First-principles data

Crystal; Space group; System; Functional; Remark; Result; lab value
Cs2TlMnCl6; Fm-3m; neutral V_Cl defect, supercell size: 40 atoms, reference: pure elements; r²SCAN+rVV10; -; defect formation energy 1.37 eV; -
Ba3SiO5; I4/mcm; Te_Si defect, 1 of 4 replaced; DFT-r2SCAN; -; substitution energy 7.42 eV; -
Ta5VMo4; P4/mmm; (110) surface, 4.5 Å film; r²SCAN+SOC; doubtful; density of states within about 0.2 eV of the Fermi level 1.171 states/eV per atom; -
Ti4WCo3(110) slab; P4/mmm; 4.3 Å thick film; DFT-HSE06; -; calculated band gap 0.00 eV; -
HfMn; Fd-3m; -; PBEsol+DMFT; -; "largest lasting moment of a d shell in the paramagnet 0.618 μB; largest instantaneous moment of a d shell 2.134 μB"; -
W2MoS6; P1; -; r²SCAN+D3(BJ); -; "lattice constant a 3.170 Å; lattice constant b 7.181 Å; lattice constant c 7.849 Å"; -
Co3AgPd2Sb6; R-3; -; DFT-HSE06; -; calculated band gap 0.00 eV; -
YBiO3(0001) slab; R-3; 14.8 Å thick film; MS1; -; calculated band gap 2.93 eV; YBiO3 (defective fluorite-type cubic, Fm-3m): smallest direct gap = 3.6 eV (film, spectroscopic ellipsometry and optical transmission)
Ti7Fe4Co2; C2/m; -; SevenNet-0 (machine-learned potential); -; volume 13.4 Å³ per atom; -
SrLa2; -; (110) film, about 8 Å thick; DFT-PBEsol; -; density of states within about 0.2 eV of the Fermi level 1.643 states/eV per atom; -
CoPdNi3; Cm; -; EAM (force field); -; lowest optical phonon at the zone centre (negative if imaginary) 120.3 cm⁻¹; -
Li2SrSnSe4; I-42m; neutral Li_i defect, supercell size: 32 atoms, reference: pure elements; DFT-PBEsol; -; defect formation energy -0.11 eV; -
Ca3PdIn3Ge2(10-10) slab; P-62m; 12.6 Å thick film; DFT-PBEsol; -; density of states within about 0.2 eV of the Fermi level 0.517 states/eV per atom; -
Ca4AuBi3; P4/mmm; Ag_Au defect, 1 of 4 replaced; r²SCAN-L; doubtful; density of states within about 0.4 eV of the Fermi level 0.321 states/eV per atom; -
Ga6AlAsSb6; R3m; neutral O_i defect, 42-site supercell; DFT-PBEsol; -; density of states within about 0.4 eV of the Fermi level 0.135 states/eV per atom; -
RhPtCu6; P4/mmm; -; DFT-PBEsol; -; density of states within about 0.4 eV of the Fermi level 0.700 states/eV per atom; -
Na2ThAs2; P-3m1; -; DFT-HSE06; -; calculated band gap 1.78 eV; -
thortveitite-type Sc2Ge2O7(110) slab; C2/m; 5.1 Å thick film; r²SCAN+D3(BJ)-ATM; doubtful: it includes the strain energy of another functional's geometry; surface energy 1.17 J/m²; -
Zr5Ga3; -; thin film exposing the (101) face, approximately 7 Å thick, with Al on the outermost Ga sites; DFT-HSE06; -; calculated band gap 0.00 eV; -
M-type GdTaO4; C2/c; Nb_Ta defect, 1 of 4 replaced; DFT-HSE06; -; "calculated widest gap near the Fermi level 5.401 eV; calculated gap between filled and empty levels 5.401 eV; net spin moment of the cell 28 μB; largest spin moment on one atom 6.943 μB"; -
wurtzite-stannite Cu2ZnSiSe4; -; In_Zn defect, 1 of 4 replaced; DFT-HSE06; -; "calculated widest gap near the Fermi level 1.047 eV; calculated gap between filled and empty levels 0.000 eV"; undoped Cu2ZnSiSe4 (wurtz-stannite, Pmn21): band gap = 2.2 eV (indirect, E parallel to c, extrapolated to 0 K)
Zr6BiSb; Pm-3; As_Bi defect, 1 of 4 replaced; DFT-r2SCAN; -; substitution energy -0.84 eV; -
Lu2SiGeO7; Cm; -; DFT (LDA); -; mean electron mass 0.43 electron masses; -
BaMgAsH; P3m1; Se_As defect, 1 of 9 replaced; r²SCAN+D3(BJ); -; substitution energy 0.15 eV; -